{"formula": "orthorhombic K2LiTaSe2S2", "sg": "Fmm2, No. 42", "xc": "DD-r²SCANH with spin-orbit coupling", "calculated energy band gap [eV]": 3.59}
{"formula": "wolframite-type GaTaO4", "sg": "P2/c, No. 13", "xc": "DD-RSH-CAM with spin-orbit coupling", "calculated energy band gap [eV]": 6.26, "experiment": "band gap 4.61 eV (powder, diffuse reflectance)"}